First-principles data

Q: What does LDA give for ordered Hg$_{0.2}$Mg$_{0.8}$S (I-4) (remark: doubtful: it includes the strain energy of another functional's geometry)?
A: The formation energy is -1.26 eV per atom.

Task: estimate the PBEsol result for Bi$_2$FeAlO$_6$ (P4/mmm) (remark: doubtful).
Answer: formation energy -1.63 eV per atom

Task: estimate the PET-MAD-S 1.6 (machine-learned potential) result for SrZrF$_6$ (R-3).
Answer: formation energy -4.13 eV per atom

Q: What does PET-OMAD-S (machine-learned potential) give for Rh2Al2Sn (P-3m1)?
A: The formation energy is -0.67 eV per atom.

Q: What does HSE06 give for ZrW$_2$MoSi$_4$ (C2/m) (remark: doubtful: it includes the strain energy of another functional's geometry)?
A: The formation energy is -0.03 eV per atom.

Task: estimate the LDA result for ordered GeSe$_{0.5}$Te$_{0.5}$ (P2$_1$/m) (remark: doubtful: it includes the strain energy of another functional's geometry).
Answer: formation energy -0.11 eV per atom

Q: What does SevenNet-l3i5 (machine-learned potential) give for MgHg$_5$S$_6$ (R32)?
A: The formation energy is -0.27 eV per atom.

Q: What does PET-OMat-S (machine-learned potential) give for ScNiBi$_2$ (P4/nmm)?
A: The formation energy is -0.30 eV per atom.

Task: estimate the LDA result for Ta2PdSb3 (P-4m2).
Answer: formation energy -0.18 eV per atom

Task: estimate the HSE06 result for Zr3TaIn2C2 (P3m1).
Answer: formation energy -0.78 eV per atom

Q: What does r2SCAN give for YbRuIn$_2$ (Cmcm) (remark: doubtful)?
A: The formation energy is -0.35 eV per atom.

Task: estimate the WC result for Cu5Ag4 (I4/m) (remark: doubtful: it includes the strain energy of another functional's geometry).
Answer: formation energy 0.15 eV per atom

Task: estimate the RPA@r2SCAN result for ZrPtSe$_2$Te$_2$ (P-3m1).
Answer: formation energy -0.92 eV per atom

Task: estimate the PET-OMat-S (machine-learned potential) result for BiSb3Te6 (C2/m) (C2/m order with 37% unlike pairs).
Answer: formation energy -0.02 eV per atom

Task: estimate the rVV10 result for KrF2 (Fm-3m).
Answer: formation energy 0.45 eV per atom
As measured, KrF2 (solid) has a formation enthalpy of 20 kJ/mol (298 K).

Task: estimate the r2SCAN result for TiAuZn$_2$ (P4/mmm).
Answer: formation energy -0.25 eV per atom

Q: What does SevenNet-l3i5 (machine-learned potential) give for Mn$_7$Ni$_3$ (C2/m) (remark: not the ground state)?
A: The formation energy is 0.01 eV per atom.

Task: estimate the MS0 result for AlSBr (P2$_1$/m) (remark: doubtful: it includes the strain energy of another functional's geometry).
Answer: formation energy -1.27 eV per atom

Task: estimate the PET-OMat-S (machine-learned potential) result for Pu$_3$Pb (P4mm).
Answer: formation energy -0.17 eV per atom

Q: What does r2SCAN give for Ag$_3$BrI$_2$ (Imm2)?
A: The formation energy is -0.45 eV per atom.

Q: What does PET-OMat-S (machine-learned potential) give for TlInMnSnI$_6$ (R3)?
A: The formation energy is -0.62 eV per atom.

Q: What does BEEF-vdW give for CsRbSn$_2$O$_3$ (R-3m)?
A: The formation energy is -1.50 eV per atom.

Task: estimate the r2SCAN result for Ge$_2$Si (P-62m).
Answer: formation energy 0.60 eV per atom

Task: estimate the r2SCAN result for Cs$_2$KSnOF$_5$ (I4mm).
Answer: formation energy -2.78 eV per atom

Q: What does SevenNet-0 (machine-learned potential) give for CaBi2TiO6 (R3)?
A: The formation energy is -2.19 eV per atom.

Task: estimate the RPA@r2SCAN result for Ba$_2$IrC$_6$ (Fm-3m).
Answer: formation energy 1.49 eV per atom

Q: What does r2SCAN give for Ba$_2$Fe$_2$OSe$_2$F$_2$ (I4/mmm)?
A: The formation energy is -2.30 eV per atom.

Task: estimate the optB88-vdW result for Ag$_2$Cd$_3$Sn (C2/m).
Answer: formation energy 0.02 eV per atom

Q: What does LDA give for Ca$_2$Ti$_2$O$_5$ (P4/mmm)?
A: The formation energy is -3.29 eV per atom.

Q: What does RPA@r2SCAN give for rock-salt GaP?
A: The formation energy is -0.04 eV per atom.
When GaP (F-43m) is measured, the formation enthalpy is -103 kJ/mol (from red phosphorus, at 298 K, by solution calorimetry in liquid tin).

Task: estimate the PBEsol result for ordered Cs$_{0.5}$K$_{2.5}$Sb (P3m1).
Answer: formation energy -0.40 eV per atom

Task: estimate the r2SCAN+rVV10 result for KAuF$_4$ (P4/mmm) (remark: doubtful: it includes the strain energy of another functional's geometry).
Answer: formation energy -1.73 eV per atom